crystal; symmetry; case; theory; remark; result; measured
GaLuY6O; F-43m, No. 216; -; MS1; -; volume 26.4 Å3/atom; -
Y6SbP2S3; P-1, No. 2; -; HSE12s; -; density of states within about 0.4 eV of the Fermi energy 0.275 states/eV per atom; -
1T-TiSe2; P-3m1; -; DFT (LDA); -; density of states within about 0.4 eV of the Fermi energy 0.379 states/eV per atom; -
V2ZrCaO8; I-4m2, No. 119; (1 0 0)-oriented surface, 7.0 Å film; GW (G0W0 from r²SCAN); -; calculated smallest direct gap 5.690 eV; -
ZnCu14Ge; Amm2, No. 38; -; HSE12s; -; density of states within about 0.4 eV of the Fermi energy 0.222 states/eV per atom; -
elpasolite AlNaRb2F6; Fm-3m, No. 225; vanadium substitutional on Al, 1 in 4; DFT-HSE06; doubtful: it includes the strain energy of another functional's geometry; ΔE_sub 1.40 eV; -
MgTiAu4; Cmmm; (010) surface, 8.6 Å film; MACE-MPA-0 (machine-learned potential); -; surface energy σ 1.09 J m⁻²; -
Zn6Hg2S6TeSe; Pm, No. 6; -; MACE-MPA-0+D3(BJ) (machine-learned potential); -; "Voigt–Reuss–Hill shear modulus 18.34 GPa; polycrystalline Young's modulus (Hill) 50.36 GPa; largest normal-mode wavenumber at the simulation cell's Brillouin-zone center 328.3 cm^-1; enthalpy of mixing ΔH_mix from the R3m end members HgZn3S3Te and HgZn3S3Se 2.351 meV/atom; Hill-averaged Poisson ratio 0.373; polycrystalline P-wave velocity 4.008 km/s"; -
InGa3Se3S; Pm; sheet, 2 layers; HSE06+D3; doubtful; valence band maximum below the vacuum level 6.01 eV; -
Ba2LaRuO6; Fm-3m; -; HISS; not the ground state; maximum atom-resolved spin moment 2.009 μ_B; Ba2LaRuO6 (P-1): ordered moment 1.96 μB (powder, for Ru, neutron diffraction)
WMo3S6Te2; P3m1; Cr substituting for Mo (site 1 of 3), 1 in 9; rVV10; -; ΔE_sub 0.94 eV; -
CaInAlF6; P312; Na substituting for Ca, 1 in 6; DFT-PBEsol; -; ΔE_sub 4.30 eV; -
Sb2Te3; Fdd2, No. 43; (1 1 0)-oriented surface, 9.5 Å film; DFT-PBEsol; -; "mean distance to the closest neighbouring atom 2.856 angstrom; separation of the film's two opposite outermost atomic planes 8.530 angstrom; separation of the closest pair of atoms 2.821 angstrom"; -
Au2ZnAl2; Pmmn; (010) surface, 4.3 Å film; DFT-PBEsol; -; density of states within about 0.2 eV of the Fermi energy 0.416 states/eV per atom; -
HfInAgS3; Cmcm, No. 63; (1 1 0)-oriented surface, 7.0 Å film; DFT-PBEsol; -; valence band maximum below the vacuum level 4.95 eV; -
Mn2YB2; I4/mmm, No. 139; (1 0 0)-oriented surface, 3.4 Å film; DFT (LDA); doubtful: it includes the strain energy of another functional's geometry; surface energy σ 2.98 J m⁻²; -
BiRuSc2; P4/mmm, No. 123; (1 1 0)-oriented surface, 6.9 Å film; EV93; -; calculated energy band gap 0.00 eV; -
GeC; P3m1; N substituting for C (site 4 of 5), 1 in 15; MACE-MPA-0+D3(BJ) (machine-learned potential); -; ΔE_sub -0.37 eV; -
Sn; Cmcm, No. 63; -; DFT-HSE06; -; volume 37.9 Å3/atom; Sn (I41/amd): volume 27.06 Å³/atom (298 K, diffraction)
PdZr2H2; -; thin (100)-oriented layer, about 8 Å thick; SOGGA; -; electron work function 3.89 eV; -
HfTe3; P21/m; Bi substituting for Hf, 1 in 8; vdW-DF3-opt1; doubtful: it includes the strain energy of another functional's geometry; ΔE_sub 3.16 eV; -
Heusler AlCo2Ta; -; Cd_Al defect, 1 in 8; SCAN+rVV10; doubtful; spin polarization near the Fermi level 89.12 %; -
Sn2Pt2MnLi; P-4m2, No. 115; -; DFT-HSE06; -; calculated energy band gap 0.00 eV; -
Sc3Sb2S; P-3m1; (10-10) surface, 13.6 Å film; HSEsol+SOC; -; calculated energy band gap 0.00 eV; -